DFT results

Formula; Space group; Case; lab value; Method; Remark; Result
ZrFeGa; P-62m; -; -; r²SCAN; -; average volume per atom 15 A^3/atom
NaFeCr2O8; C2/m; -; -; PBEsol; doubtful: two programs disagree under PBEsol; computed band-gap energy 0.2 eV
VAu2; Immm; -; -; PBEsol; not the ground state; net magnetization 0.5 Bohr magnetons per atom
Nb6NiAu; Pm-3; -; -; r2SCAN+rVV10; -; DOS within ~0.2 eV of EF 1.257 states/eV per atom
Mo2WRu4Co; C2/m; -; -; r²SCAN; -; ⟨dNN⟩ (Mo site, 12-fold coordination) 2.704 angstrom
C10H10F6IN2P; C2/m; -1% biaxial strain in the (100) plane; unstrained C10H10F6IN2P (C2/m): volume 12.51 Å³/atom (240 K, diffraction); rVV10; -; average volume per atom 12 A^3/atom
Ni3ZnAg2Cu9; Cm; -; -; PET-OMat-S (machine-learned potential); -; formation energy 0.1 eV/atom
Ge5SSe3Te; R3m; -; -; HSE06; -; computed direct band gap 0.539 eV
BaZn2As2; P-3m1; (0001) plane strained biaxially by +1%; -; r2SCAN-L; -; "E_onset (α = 10 μm⁻¹) 1.611 eV; spectral reflectance at 589 nm 41.52 %; RI at 589 nm 3.997; optical constant k at λ = 589 nm 1.540; RI at 193 nm 1.042; optical constant k at λ = 193 nm 2.195"
Ta5WTi4; P4/mmm; 3 GPa; -; PBEsol; -; DOS within ~0.2 eV of EF 1.703 states/eV per atom
K3AsP2; C2/c; +1.6% [100] uniaxial strain; -; HSE06; -; computed direct band gap 1.339 eV
Mg4HfSiO8; P3m1; -; -; rMS-RPBEl; -; hole effective mass (harmonic mean over directions) 3.042 mₑ
MnAl2; P4/mmm; -; -; LDA; doubtful; average volume per atom 15 A^3/atom
Mg4PtCu3; P4/mmm; -; -; HSE06; without LO-TO splitting; ω_max(Γ) 288 cm⁻¹
hcp Mg; P63/mmc; +3% biaxial strain in the (0001) plane; unstrained Mg (hcp, P63/mmc): highest zone-centre phonon 7.23 THz, or 241 cm⁻¹ (290 K, Γ3+ mode, from force-constant fit to measured phonon data); LDA; "doubtful: the k-mesh, or the interpolation on it, may be too coarse; without LO-TO splitting"; ω_max(Γ) 255 cm⁻¹
LiSeAsS; Cm; -; -; GAM; -; formation energy -0.5 eV/atom